Computed values

AuCu4Hf (F-43m, No. 216)
functional: r2SCAN meta-GGA
calculated band-gap energy: 0.0 eV

Co4Ge2Ni (R-3m, No. 166), biaxially strained by +1.5% in the (0001) plane
functional: HSE06 hybrid DFT
calculated band-gap energy: 0.0 eV

A15 AuNb3
functional: HSE12
calculated band-gap energy: 0.0 eV
expt.: band gap = 0 eV (A15, a metal, no gap)

Mg2GaAl3O8 (R3m), -2.4% biaxial strain in the (10-10) plane
functional: HSE06 hybrid DFT
calculated band-gap energy: 5.8 eV

CoF6Ga (R-3, No. 148), at 5 GPa
functional: r2SCAN meta-GGA
calculated band-gap energy: 0.0 eV

Co6TaW (Pmm2, No. 25), biaxially strained by -2% in the (001) plane
functional: r2SCAN meta-GGA
calculated band-gap energy: 0.0 eV

ordered In0.4Ga0.6As (Imm2, No. 44)
functional: evGW0@r²SCAN
calculated band-gap energy: 0.9 eV
expt.: In0.4Ga0.6As (alloy, F-43m): band gap = 0.9 eV (polycrystal, direct, n-type, extrapolated to 0 K, optical absorption)

AlGaN3Sc (P3m1, No. 156)
functional: HSE06 hybrid DFT
calculated band-gap energy: 2.6 eV

tetragonal CdCu2GeSe4, biaxially strained by -1% in the (001) plane
functional: HSE06 hybrid DFT
calculated band-gap energy: 0.9 eV
expt.: unstrained CdCu2GeSe4 (tetragonal stannite, I-42m): band gap = 1.2 eV (single crystal, 300 K, optical absorption)

AlCu2Ga4InLa2 (Pmm2, No. 25), biaxially strained by -0.75% in the (100) plane
functional: mBEEF
calculated band-gap energy: 0.0 eV

Re3Se2Te4 (P3m1, No. 156)
functional: SCAN
calculated band-gap energy: 0.0 eV

CuF6Ge (R-3, No. 148), in the unit cell of CuSiF6
functional: r2SCAN meta-GGA
calculated band-gap energy: 0.0 eV

argutite (GeO2)
functional: HSE06 hybrid DFT
calculated band-gap energy: 3.8 eV
expt.: optical gap = 5.35 eV (rutile, direct-allowed transition)

Lu4Pd5In (P4/mmm), on the lattice of Sc4Pd5In
functional: HSE06 hybrid DFT
calculated band-gap energy: 0.0 eV

Ge2Mg (P6/mmm, No. 191)
functional: HSE06 hybrid DFT
remark: doubtful: it relaxed to a cell whose proportions differ from the given one's by over 8%
calculated band-gap energy: 0.0 eV

Bi2Ge2O7 (Fd-3m, No. 227)
functional: DD-r²SCANH
calculated band-gap energy: 4.3 eV